First-principles data

L12 YPd3 in Pm-3m by SCAN → V/N 17.0 Å^3/atom [expt.: volume = 16.83 Å³/atom (diffraction)]